crystal & space group & system & theory & result & experiment \\
\hline
MgTiWO$_6$ & P4$_2$nm & - & r2SCAN+U & V/N 10.8 A^3/atom & - \\
(21$\bar{3}$1)-oriented Mg$_2$In surface & P$\bar{6}$2m & - & r²SCAN & γ$_{surf}$ 0.70 J/m^2 & - \\
Sm$_2$O$_3$ & C2/m & temperature: 300 & Boltzmann equation in r2SCAN & average frequency-normalised phonon broadening at 300 K at the r2SCAN level 9.6 % & - \\
Sc$_3$Al$_8$Ge & C2/m & - & r²SCAN & V/N 17.0 A^3/atom & - \\
(121)-oriented ZrWCo surface & Imma & - & r²SCAN & γ$_{surf}$ 2.59 J/m^2 & - \\
NpO$_3$ & R$\bar{3}$c & - & r²SCAN & heat of formation -2.94 eV per atom & - \\
(021)-oriented Rb$_3$Cu$_5$Se$_5$ surface & C222$_1$ & - & PBEsol & γ$_{surf}$ 0.25 J/m^2 & - \\
Rb2HgGe & C2/m & - & r2SCAN+rVV10 & magnetization M 0.00 μB per atom & - \\
InSnGeAs & Pmn2$_1$ & - & r2SCAN+rVV10 & bulk elastic modulus 57 GPa & - \\
Se$_5$S & C2 & temperature: 600, bands: hse06, carriers: holes, doping: 19 & phonons at Γ and the response to a field (r2SCAN+D4) & relative permittivity ε$_r$ (static, AMSET input) 9.3; effective polar optical phonon energy 17 meV & - \\
Na$_4$CaFe$_3$P$_4$O$_{16}$ & P$\bar{1}$ & - & a learned potential, harmonic, on a structure that the potential relaxed and DFT didn't & lowest Γ-point optical phonon frequency from a machine-learned potential (negative if imaginary) 69 1/cm; highest Γ-point phonon frequency without LO-TO splitting (machine-learning potential) 1143 1/cm; lowest vibrational wavenumber among modes that double the unit cell (machine-learned force field, negative when imaginary) -29 1/cm; largest imaginary phonon frequency from a machine-learning potential (given as negative, 0 if none) -29 1/cm; highest phonon wavenumber calculated with a machine-learning force field 1165 1/cm & - \\
ZrTi3O8 & P2 & - & r2SCANh & heat of formation -3.44 eV per atom & - \\
Mg$_3$Al$_{13}$O$_2$ & P4mm & - & r²SCAN & calculated VBM–CBM gap 0.00 eV & - \\
(103)-oriented ZrSi$_2$ surface & P4$_2$/nmc & - & r²SCAN & work function φ 4.78 eV & ZrSi2 (Cmcm): work function = 3.95 eV \\
LaTaO$_4$ & C2/c & - & r²SCAN & ε$_{inf}$ 4.31; min ω$_{opt}$(Γ) 99 1/cm; maximum zone-center phonon frequency with LO-TO splitting 820 1/cm; ω$_{min}$ of the polar optical modes 128 1/cm; static birefringence Δn(0) 2.38 & LaTaO4 (monoclinic P21/c): electronic permittivity = 4.63 (ceramic, 300 K, infrared reflectivity fit) \\
Zn2BeO3 & Imm2 & - & HSE06 & heat of formation -1.91 eV per atom & - \\
TiTaVO6 & Pc & - & r2SCAN+U & thermal-conductivity-weighted median phonon mean free path Λ$_{50}$ at 300 K (Boltzmann transport, r2SCAN with Hubbard U) 54.0 nm; 4-phonon to total scattering rate ratio τ$_{4ph}$⁻¹/τ$_{tot}$⁻¹ for heat-carrying modes (phonon BTE, r2SCAN+U, 300 K) 4.7 % & - \\
Ta$_2$O$_5$ & C2 & - & r2SCANh & calculated E$_g$ (direct) 4.23 eV; calculated band gap in the presence of spin-orbit coupling 3.69 eV; ρ 9.42 g/cm³; E$_{compound}$ − E$_{competing}$ phases 423 meV atom⁻¹ & Ta2O5 (Amm2): band gap = 4.0 eV (powder, diffuse reflectance); Ta2O5 (orthorhombic): density = 8.02 g/cm³ (theoretical density) \\
(001)-oriented KTlMoO$_4$ surface & C2/m & - & r2SCAN+rVV10 & γ$_{surf}$ 0.32 J/m^2 & - \\
ordered Sn$_{1.75}$Si$_{0.25}$O & C2 & - & r²SCAN & V/N 25.2 A^3/atom & - \\
Ta$_2$AlC MAX phase & - & - & r²SCAN & bulk elastic modulus 208 GPa & bulk modulus = 251 GPa (by compression in a diamond-anvil cell) \\
Cs$_2$NaZrTeI$_5$ & I4 & - & r2SCAN+rVV10 & ρ 4.54 g/cm³; E$_{compound}$ − E$_{competing}$ phases 73 meV atom⁻¹; cohesive energy 3.25 eV per atom & - \\
CaSb$_2$Te$_4$ & R$\bar{3}$m & temperature: 600, bands: hse06, carriers: holes, doping: 19 & phonons at Γ and the response to a field (r2SCAN+rVV10) & relative permittivity ε$_r$ (static, AMSET input) 52.3; effective polar optical phonon energy 18 meV & - \\
KBiP2S6 & P21 & - & r²SCAN & high-frequency dielectric constant ε$_∞$ (r2SCAN) 5.45 & - \\